First-principles data

Calculations on calcium titanium trioxide [Imma] with r2SCAN50+SOC yield a theoretical minimum direct band gap of 7.260 eV. Measurements on CaTiO3 (orthorhombic perovskite, Pnma) find a smallest direct gap of 3.5 eV (Gamma-Gamma, approximate).
Calculations on HfSn2S5Se [Cm] with HSE06+D3(BJ) yield a theoretical minimum direct band gap of 1.673 eV.
With HISS, we obtain for ordered Zn0.5Cd0.5P2 [Pc] (+4.5% [010]/[001] shear strain) a theoretical minimum direct band gap of 2.745 eV.
With DSH, we obtain for MgY2SiO6 [I4/m] (fixed MgLa2SiO6 cell) a theoretical minimum direct band gap of 6.509 eV.
With RS-DDH, we obtain for Fr2Au6Se3S [Cm] a theoretical minimum direct band gap of 2.689 eV.
Calculations on Hf2PbGeO8 [Cmm2] (fixed Hf2SnGeO8 cell) with HSE03 yield a theoretical minimum direct band gap of 3.037 eV.
With r2SCANh, we obtain for Ga7P3As3Sb [R3m] ([0001] axis strained uniaxially by -1.2%) a theoretical minimum direct band gap of 0.709 eV, an E(ε) − E(0) of 1.544 meV per atom and a stress along the uniaxial loading direction (positive for tension) of -1.853 GPa.
Calculations on YRhTe [F-43m] (-2.4% equibiaxial strain in (111)) with hybrid DFT (HSE06) yield a theoretical minimum direct band gap of 0.851 eV.
Calculations on ordered Sn0.25Ge0.25Si0.5O2 [Cmmm] with sX-LDA yield a theoretical minimum direct band gap of 4.471 eV.
With r2SCAN+D3(BJ), we obtain for ordered W0.25Mo0.75Se2 [P-6m2] ([11-20] axis strained uniaxially by +0.75%) a theoretical minimum direct band gap of 1.347 eV.
With DD-RSH-CAM, we obtain for AgMn2InTe4 [I-42m] (+0.75% biaxial strain in the (001) plane) a theoretical minimum direct band gap of 2.104 eV and a largest local magnetic moment (spin contribution) of 4.728 μ_B.
With hybrid DFT (HSE06), we obtain for Cs4Cu4Te3Se [Cm] (-1.5% uniaxial strain along [100]) a theoretical minimum direct band gap of 2.584 eV.
With DSH, we obtain for ordered Ga0.625Al0.375P [P3m1] a theoretical minimum direct band gap of 2.676 eV.
With hybrid DFT (HSE06), we obtain for Ba4PI4Br [C2/m] (+1.6% biaxial strain in the (100) plane) a theoretical minimum direct band gap of 2.465 eV.
Calculations on LuSbO4 [P2/c] with ωB97X yield a theoretical minimum direct band gap of 9.294 eV.
With r2SCAN0, we obtain for ScPdAs [F-43m] a theoretical minimum direct band gap of 1.859 eV.
Calculations on B1 burnt lime ([110] axis strained uniaxially by +1.6%) with TPSSh yield a theoretical minimum direct band gap of 5.046 eV. As measured, unstrained CaO (Fm-3m) has a smallest direct gap of 7.08 eV (assigned to Γ though others put the least direct gap at X, at an unstated temperature).
With hybrid DFT (HSE06), we obtain for In3GaAlN5 [R3m] a theoretical minimum direct band gap of 1.284 eV.
With rVV10, we obtain for Sn2PtS4Se2 [P3m1] (remark: doubtful: the gap is so narrow that the bands may be crossed or inverted) a theoretical minimum direct band gap of 0.807 eV.
With HISS, we obtain for NaLiTe [Pnma] a theoretical minimum direct band gap of 3.597 eV.
With HISS, we obtain for boron nitride [F-43m] a theoretical minimum direct band gap of 11.71 eV. Experiment gives BN (hexagonal (layered), P63/mmc) a smallest direct gap of 6.42 eV (film, 300 K, photocurrent excitation spectroscopy).
Calculations on Rb3ClBr2 [P-3m1] (fixed Cs3ClBr2 cell) with MS2 yield a theoretical minimum direct band gap of 4.571 eV.
Calculations on RbLi2BN2 [I4/mmm] with DFT (r2SCAN) yield a theoretical minimum direct band gap of 4.217 eV.
With hybrid DFT (HSE06), we obtain for Rb3AuBr2 [I4/mmm] (fixed Rb3AuI2 cell) a theoretical minimum direct band gap of 3.494 eV.
With DD-r2SCANH, we obtain for ZrPtGe [F-43m] (-4.5% equibiaxial strain in (001)) a theoretical minimum direct band gap of 2.050 eV.
Calculations on Li4SSe [R-3m] with ωB97X yield a theoretical minimum direct band gap of 9.189 eV.
Calculations on magnesium molybdate [I41/amd] with DD-r2SCANH yield a theoretical minimum direct band gap of 6.564 eV. In the lab, MgMoO4 (C2/m) shows an optical gap of 4.97 eV (the energy at which the edge's Urbach tails converge, from 100 to 500 K, by optical absorption, on a single crystal).
With AM05, we obtain for Rb2TeCl4I2 [I4/mmm] (P = 4.5 GPa) a theoretical minimum direct band gap of 1.961 eV.
With hybrid DFT (HSE06), we obtain for TiPtSn [F-43m] (fixed TiPtGe cell) a theoretical minimum direct band gap of 2.516 eV.
Calculations on ordered ZnS0.25Te0.75 [P3m1] with hybrid DFT (HSE06) yield a theoretical minimum direct band gap of 1.396 eV.
Calculations on Sn2HfSiO6 [R3] (-2% equibiaxial strain in (0001)) with r2SCAN+rVV10 yield a theoretical minimum direct band gap of 3.546 eV.
Calculations on Al6N5P [P31m] (+1.2% equibiaxial strain in (0001)) with EV93 yield a theoretical minimum direct band gap of 3.490 eV.